First-principles data

crystal, space group, system, expt., functional, remark, result
CsAlSe2O8, P-3m1, 8 GPa, -, r2SCAN meta-GGA, -, volume 14.5 Å³/atom
Fe5GaGe2, I4/mmm, -, -, PET-OMat-S (machine-learned potential), -, formation energy from the elements -0.04 eV atom⁻¹
NbCu2, P6/mmm, -, -, DFT (PBEsol), without LO-TO splitting, highest-frequency Γ mode without LO–TO splitting 253 1/cm
PuSn, Fm-3m, -, -, LDA (VWN), not the ground state, magnetic moment per atom 2.64 μB/atom
Cu2SiS2Te, Imm2, cell parameters taken from Cu2GeS2Te, -, r2SCAN meta-GGA, -, "Voigt–Reuss–Hill shear modulus 33.65 GPa; Hill-averaged Young's modulus 85.60 GPa; ν_VRH 0.272; speed of sound (longitudinal, polycrystalline) 4.830 km s⁻¹; S-wave velocity of the polycrystalline material 2.704 km s⁻¹"
Ba2PdNiSb2, P-6m2, -, -, MACE-MPA-0 (machine-learned potential), -, volume 29.3 Å³/atom
Sc2Si2O7, P21/c, -, Sc2Si2O7 (C2/m): volume 11.47 Å³/atom (diffraction), MACE-MPA-0 (machine-learned potential), -, volume 11.7 Å³/atom
Ta3Ti2W3, Immm, +0.8% [001] uniaxial strain, -, BLYP, -, DOS within ~0.2 eV of EF 1.065 states/eV per atom
ScAgZn6, Amm2, -, -, PET-OMat-S (machine-learned potential), -, S-wave velocity of the polycrystalline material 1.458 km s⁻¹; θD^el 193.9 K
Al4N2PAs, R3m, -, -, r2SCAN meta-GGA, -, DOS within ~0.2 eV of EF 0.076 states/eV per atom
V3Cr2, I4/mmm, -, -, SevenNet-l3i5 (machine-learned potential), -, Voigt–Reuss–Hill shear modulus 52.59 GPa; Hill-averaged Young's modulus 147.0 GPa; elastic tensor component C11 350.9 GPa; elastic tensor component C12 187.0 GPa; elastic tensor component C13 191.0 GPa; elastic tensor component C33 322.5 GPa
ZrPt3Se5Te3, P3m1, -, -, r²SCAN+rVV10, -, formation energy from the elements -0.57 eV atom⁻¹
TaAg2Al2Ge, I4/mmm, -, -, WC, -, calculated band gap Eg 0.00 eV
Cd3PbS2Te2, R3m, -, -, r²SCAN+rVV10, -, calculated band gap Eg 0.66 eV
HT-TiPtGe, Pnma, -, "a = 6.381, b = 3.891, c = 7.503 Å (on the paper's own axes)", r2SCAN meta-GGA, -, lattice constant a 6.408 Å; b lattice parameter 3.882 Å; unit cell dimension c 7.519 Å; D_calc 11.21 g/cm³; mean NN distance 2.517 Å; shortest Pt nearest-neighbour distance 2.446 Å
Pt2Al3, P63/mmc, 9 GPa, -, r2SCAN meta-GGA, -, (V − V0)/V0 -5.412 %
HgGeTe, Pmn21, on the lattice of HgGeSe, -, DFT-LDA, doubtful, DOS within ~0.2 eV of EF 0.412 states/eV per atom
Ti2CrPt9, P4/mmm, (110) in-plane biaxial strain of -2%, -, DFT (PBEsol), -, volume 14.4 Å³/atom
In2Al2N3Sb, R3m, -, -, OFR2, doubtful: it includes the strain energy of another functional's geometry, formation energy from the elements -0.57 eV atom⁻¹
SrO2, Pnma, (010) in-plane biaxial strain of +1.5%, unstrained SrO2 (I4/mmm): volume 13.76 Å³/atom (diffraction), r2SCAN meta-GGA, -, volume 17.9 Å³/atom
NaGaGeSe4, I-4, cell parameters taken from AgGaGeSe4, -, MACE-MPA-0 (machine-learned potential), -, bulk modulus B0 34 GPa
GaCu2Ag, P4/mmm, -, -, HSE12s, -, calculated band gap Eg 0.00 eV
GeF4, I-43m, 2 GPa, -, HSE06+D3, -, onset of the high-absorption region (α ≥ 10/μm) 8.415 eV; reflectivity R(λ = 589 nm) 2.344 %; refractive index at 589 nm 1.361; extinction coefficient k at 589 nm 0.000; refractive index at 193 nm 1.439; extinction coefficient k at 193 nm 0.000
Ti3Se5, C2/c, +3.6% [010] uniaxial strain, -, DFT (PBEsol), -, volume 20.2 Å³/atom
ZnBe2S3, Cc, -, -, MS-PBEl, -, formation energy from the elements -0.97 eV atom⁻¹
VMo5, Cmmm, -, -, OFR2, -, calculated band gap Eg 0.00 eV
FeTi2Ga2, P4/mbm, -, -, GAM, doubtful, volume 15.6 Å³/atom
GeTeS4, P2/m, -, -, r²SCAN+D3(BJ), -, bulk modulus B0 35 GPa
Ti3Au, P4/mmm, -, "Ti3Au (A15, Pm-3n): band gap 0 eV (a metal, no gap)", HSE06 hybrid DFT, -, calculated band gap Eg 0.00 eV
La3YAu4Si4, C2/m, -, -, PET-OMat-S (machine-learned potential), -, bulk modulus B0 87 GPa
Pb2InNbO6, Fm-3m, -, -, HSE06 hybrid DFT, -, electron band mass 0.29 m₀
VSe2, P-3m1, FM spin arrangement, -, rev-vdW-DF2, -, DOS within ~0.4 eV of EF 0.668 states/eV per atom; spin polarization near EF 2.40 %; largest atomic spin magnetic moment 0.347 μB